First-principles data

crystal & space group & system & method & result & measured \\
\hline
sphalerite zinc telluride & - & (001) plane strained biaxially by -0.5% & DD-RSH-CAM & theoretical lowest direct band-gap energy E_dir 2.615 eV & unstrained ZnTe (cubic, F-43m): band gap 2.26 eV (300 K) \\
kesterite copper zinc germanium sulfide & I4̄, #82 & (100) plane strained biaxially by +3%, remaining dimensions unchanged & HSE06 & theoretical lowest direct band-gap energy E_dir 1.795 eV; E_strain 16.80 meV/atom; mean biaxial stress (tension positive) 4.398 GPa & unstrained Cu2ZnGeS4 (I-4): band gap 2.11 eV (10 K, optical transmission) \\
SnPt₂S₂Se₄ & Cm, #8 & - & optB88-vdW & theoretical lowest direct band-gap energy E_dir 0.772 eV & - \\
rutile magnesium fluoride & P4₂/mnm, #136 & shear strain of +1.5% between the [001] and [110] directions & HSE06@PBE & theoretical lowest direct band-gap energy E_dir 9.341 eV & unstrained MgF2 (P42/mnm): band gap 12.0 eV \\
hafnium oxide & Pa3̄, #205 & lattice parameters set to RuO₂ values & OFR2 & theoretical lowest direct band-gap energy E_dir 4.763 eV & unstrained HfO2 (monoclinic, P21/c): smallest direct gap 5.61 eV (powder, 300 K, diffuse reflectance) \\
calcium orthogermanate & Pbam, #55 & - & DD-RSH-CAM & theoretical lowest direct band-gap energy E_dir 6.336 eV & - \\
Rb₂CuAgZn₂Se₄ & C2/m, #12 & -2.4% axial strain in the [100] direction & HSE06 & theoretical lowest direct band-gap energy E_dir 2.824 eV & - \\
ScIn2GaN4 & C2/m & -1.5% biaxial strain in the (010) plane & DD-RSH-CAM & theoretical lowest direct band-gap energy E_dir 2.504 eV & - \\
BaAu₂SiTe₃Se & P1, #1 & ε = +1.6% along [100], all other strain components zero & GW (G₀W₀@HSE06) & theoretical lowest direct band-gap energy E_dir 1.734 eV & - \\
Mg₂CdHgTe₄ & P3m1, #156 & - & PBEsol & theoretical lowest direct band-gap energy E_dir 0.568 eV & - \\
Ge₂BiGaTe₅ & Cm, #8 & - & r2SCAN & theoretical lowest direct band-gap energy E_dir 0.496 eV & - \\
TeBr₃ & Cm, #8 & pressurized to 0.5 GPa & LDA & theoretical lowest direct band-gap energy E_dir 2.000 eV & - \\
AgBSiO4 & I-4 & - & PBEsol & theoretical lowest direct band-gap energy E_dir 2.900 eV & - \\
KBiSTe & R3m & - & HSE06 & theoretical lowest direct band-gap energy E_dir 2.112 eV & - \\
W₂Mo₂S₇Se & P3m1, #156 & (0001) plane strained biaxially by +0.75% & SCAN0 & theoretical lowest direct band-gap energy E_dir 2.541 eV & - \\
Ag₂GaBSSe₃ & P1, #1 & (001) plane strained biaxially by -1% & DD-RSH-CAM & theoretical lowest direct band-gap energy E_dir 2.540 eV & - \\